First-principles data

Calculations on ordered Ge0.25Si0.75O2 (space group Cmmm) (+1% biaxial strain in the (001) plane) with DFT-PBEsol yield a theoretical E_gap of 3.73 eV.
With DFT-PBEsol, we obtain for CoSc3B2C2 (space group Imm2) (-0.5% biaxial strain in the (010) plane) a maximum first-shell Co–neighbour separation r_max of 2.086 Å and a strain component in the direction normal to (010) of 0.469 %.
With MACE-MPA-0 (machine-learned potential), we obtain for SnCoNi2 (space group F-43m) (remark: not the ground state) a min. optical phonon freq. at Γ (imag. as negative) of 143.1 cm^-1.
With DFT-PBEsol, we obtain for TaSiC2 (space group P63mc) a lattice parameter along the a axis of 3.190 Å, a cell length c of 11.05 Å, a calculated density of 7.949 g/cm3 and a mean nearest-neighbour distance of 1.956 Å.
With DFT (LDA), we obtain for B8N7As (space group Fmm2) a V/N of 9.7 A^3/atom.
Calculations on Zr2N2O (space group P21/m) (+1.5% biaxial strain in the (001) plane) with DFT-PBE yield a lattice parameter along the a axis of 4.387 Å, a lattice parameter b of 3.530 Å, a cell length c of 8.671 Å, a calculated density of 5.715 g/cm3, a mean nearest-neighbour distance of 2.104 Å and a minimum first-shell distance around Zr of 2.034 Å.
In experiments on AlLiH4 (P21/c), the volume is 11.47 Å³/atom (diffraction). Calculations on AlLiH4 (space group I41/a) with DFT-PBEsol yield a V/N of 8.4 A^3/atom.
Experimentally, PbTiO3 (P4mm) has a volume of 12.63 Å³/atom (diffraction). With DFT-PBE, we obtain for cubic PbTiO3 (space group Pm-3m) (started as Pmmm) a V/N of 12.6 A^3/atom.
With revPBE, we obtain for Pt6GeSi2 (space group P-6) (at 9 GPa) a mean density of states in a window of roughly ±0.2 eV centred on EF of 0.214 states/eV per atom.
Calculations on GeTa3C3Sn (space group R3m) with PET-OMAD-S (machine-learned potential) yield a bulk modulus B0 of 161 GPa.
Calculations on ordered Ta1.5Nb0.5S5 (space group P4mm) with PET-OMat-S (machine-learned potential) yield a formation energy per atom of -0.48 eV per atom.
Calculations on CdZnSeTe (space group Pm) (+2% biaxial strain in the (001) plane, other dimensions held) with DFT-PBE yield an average electron effective mass of 0.06 m_0.
Calculations on Au2ZnSb2 (space group I4/mmm) with DFT-PBE yield a calculated density of 9.946 g/cm3, a mean nearest-neighbour distance of 2.929 Å, a lattice parameter along the a axis of 3.939 Å, a cell length c of 15.13 Å and an average distance from the Zn site to its 16 nearest neighbors of 3.661 Å.
With DFT-PBE, we obtain for Zn2Ge (space group Fd-3m) (remark: doubtful: it includes the strain energy of another functional's geometry) a formation energy per atom of 0.20 eV per atom.
Calculations on AlBN2 (space group R3) with r2SCAN+D4 yield a hole eff. mass (directional harmonic avg.) of 1.435 m_0.
With SevenNet-0 (machine-learned potential), we obtain for HfSi3O8 (space group P3) a V/N of 19.0 A^3/atom.
With MACE-MPA-0 (machine-learned potential), we obtain for Ti2ZrHfSi4 (space group Pmm2) a min. optical phonon freq. at Γ (imag. as negative) of 67.73 cm^-1.
With Tersoff (force field), we obtain for ordered Ge0.3Si0.7 (space group Imm2) a V/N of 20.8 A^3/atom.
Calculations on Pb2In2Se5 (space group P-3m1) with r2SCAN+rVV10 (remark: without LO-TO splitting) yield a highest phonon wavenumber at q = 0 (without LO–TO splitting) of 193 cm^-1.
Calculations on MnCdAsCl (space group R3m) with PET-OMat-S (machine-learned potential) (remark: not the ground state) yield an elastic tensor component C44 of 8.77 GPa, a νH of 0.388, an aggregate compressional wave velocity VP of 3.208 km s⁻¹, a speed of sound (shear waves, polycrystal) of 1.371 km s⁻¹ and an elastic-constant Debye temperature TD of 152.3 K.
Experiment gives SnSb (B1, Fm-3m) a density of 6.94 g/cm³. Calculations on SnSb (space group P4/mmm) with DFT-PBE yield a calculated density of 6.721 g/cm3, a mean nearest-neighbour distance of 3.077 Å, a lattice parameter along the a axis of 4.387 Å, a cell length c of 9.263 Å and a minimum Sn–neighbor distance d_min of 3.071 Å.
Calculations on MgPbSeTe (space group R3m) with DFT-PBE yield a hole eff. mass (directional harmonic avg.) of 0.272 m_0.
Calculations on EuZnGa3 (space group Pm-3m) with PBE+U yield a V/N of 20.7 A^3/atom.
With WC, we obtain for PtFe6Ge (space group P4/mmm) a mean density of states in a window of roughly ±0.2 eV centred on EF of 0.799 states/eV per atom, a degree of spin polarisation around EF of -23.93 % and a maximum local spin moment of 2.588 μ_B.